{"compound": "ZnSnGe2O4", "space_group": "I4mm, tetragonal", "method": "rev-vdW-DF2", "volume [Å³/atom]": 15}
{"compound": "pyrite-type RuS2", "space_group": "Pa-3", "system": "started as P1", "measured": "volume 14.72 Å³/atom (diffraction)", "method": "PBE+D3(BJ)", "volume [Å³/atom]": 15}
{"compound": "TbH2", "space_group": "Fm-3m, cubic", "system": "-0.75% equibiaxial strain in (111)", "measured": "unstrained TbH2 (Fm-3m): volume 12.03 Å³/atom (diffraction)", "method": "CHGNet 0.3.0 (machine-learned potential)", "remark": "not the ground state", "volume [Å³/atom]": 12}
{"compound": "MoAu7", "space_group": "Im-3m, cubic", "method": "revPBE", "volume [Å³/atom]": 19}
{"compound": "η-AuSn4", "space_group": "Ccce, orthorhombic", "measured": "AuSn4 (Aea2): volume 24.84 Å³/atom (diffraction)", "method": "DFT-PBEsol", "volume [Å³/atom]": 25}
{"compound": "Pd3Nb2Se8", "space_group": "Pbam, orthorhombic", "system": "under an applied pressure of 6 GPa", "method": "SevenNet-0 (machine-learned potential)", "volume [Å³/atom]": 20}
{"compound": "rock-salt SnAs", "method": "AM05", "volume [Å³/atom]": 23}
{"compound": "CuAg2Sn", "space_group": "Fm-3m", "method": "DFT-PBE", "volume [Å³/atom]": 18}
{"compound": "Sc3InN4", "space_group": "C2/m", "system": "-1% biaxial strain in the (001) plane", "method": "DFT-PBE", "volume [Å³/atom]": 12}
{"compound": "Ti3MoSi2C6", "space_group": "C2, monoclinic", "system": "+1% equibiaxial strain in (001)", "method": "DFT-PBEsol", "volume [Å³/atom]": 12}
{"compound": "ordered In0.5Ga0.5Se0.25Te0.75", "space_group": "Fmm2, orthorhombic", "method": "DFT-PBEsol", "volume [Å³/atom]": 27}
{"compound": "ordered LiTa0.5Nb0.5O3", "space_group": "R3, rhombohedral", "system": "-0.75% equibiaxial strain in (11-20)", "method": "PET-OMat-S (machine-learned potential)", "volume [Å³/atom]": 11}
{"compound": "cubic CsCaBr3", "method": "PET-OMat-S (machine-learned potential)", "volume [Å³/atom]": 38}
{"compound": "Mn2CoNi", "space_group": "Pmmm, orthorhombic", "system": "+0.75% equibiaxial strain in (100)", "method": "DFT-PBE", "volume [Å³/atom]": 11}
{"compound": "InGa2Al3As6", "space_group": "P31m", "method": "DFT-PBE", "volume [Å³/atom]": 25}
{"compound": "ordered MgSn0.25Ge0.25Si0.5O3", "space_group": "P1, triclinic", "system": "+1% equibiaxial strain in (100)", "method": "rigid-ion Morse (force field)", "remark": "doubtful: it relaxed to a cell whose proportions differ from the given one's by over 8%", "volume [Å³/atom]": 13}
{"compound": "BaTiO3", "space_group": "Amm2, orthorhombic", "system": "+1.5% uniaxial strain parallel to [010]", "measured": "unstrained BaTiO3 (Amm2): volume 12.85 Å³/atom (diffraction)", "method": "DFT-PBE", "volume [Å³/atom]": 14}
{"compound": "HfMo3N4", "space_group": "P-3m1", "system": "-1.5% biaxial strain in the (0001) plane", "method": "DFT-r2SCAN", "volume [Å³/atom]": 10}
{"compound": "MgAl2HfO6", "space_group": "P4/mmm, tetragonal", "method": "DFT-PBEsol", "volume [Å³/atom]": 9}
{"compound": "HfWN2", "space_group": "P-6m2, hexagonal", "system": "+1% equibiaxial strain in (10-10)", "method": "DFT (LDA)", "volume [Å³/atom]": 11}
{"compound": "ordered In0.5Ga0.5P0.5Sb0.5", "space_group": "Pm, monoclinic", "system": "-0.75% equibiaxial strain in (001)", "method": "SevenNet-0 (machine-learned potential)", "volume [Å³/atom]": 28}
{"compound": "BeSnSi2P4", "space_group": "I-4, tetragonal", "system": "under an applied pressure of 4 GPa", "method": "DFT-PBE", "volume [Å³/atom]": 19}
{"compound": "4H-SiC", "measured": "SiC (R3m): volume 10.33 Å³/atom (diffraction)", "method": "SCAN", "volume [Å³/atom]": 10}
{"compound": "AlB2-type TiB2", "measured": "volume 8.55 Å³/atom (diffraction)", "method": "vdW-DF-cx", "volume [Å³/atom]": 8}
{"compound": "α-Ga2O3", "measured": "Ga2O3 (C2/m): volume 10.44 Å³/atom (273 K, diffraction)", "method": "PBE+D3(BJ)", "volume [Å³/atom]": 10}
{"compound": "ordered W0.5Mo0.5S2", "space_group": "P-6m2, hexagonal", "system": "under an applied pressure of 1.5 GPa", "method": "PET-OMat-S+D3(BJ) (machine-learned potential)", "volume [Å³/atom]": 17}
{"compound": "RbYOS", "space_group": "Pmm2, orthorhombic", "method": "MACE-MPA-0 (machine-learned potential)", "volume [Å³/atom]": 28}
{"compound": "Ga2AlAs3", "space_group": "P3m1, trigonal", "system": "17% unlike-species pairs, P3m1 ordering", "method": "GFN1-xTB (tight binding)", "volume [Å³/atom]": 23}
{"compound": "ordered W0.875Mo0.125", "space_group": "C2/m, monoclinic", "system": "-1.6% uniaxial strain parallel to [010]", "method": "EAM (force field)", "volume [Å³/atom]": 16}
{"compound": "Gd2Ni5Si4", "space_group": "C2/m, monoclinic", "method": "PBE+U", "volume [Å³/atom]": 15}
{"compound": "ordered SnS1.75Se0.25", "space_group": "R3m, rhombohedral", "method": "PET-OMat-S (machine-learned potential)", "volume [Å³/atom]": 25}
{"compound": "Hf2ZrGeO8", "space_group": "Pmm2", "method": "MACE-MPA-0 (machine-learned potential)", "volume [Å³/atom]": 11}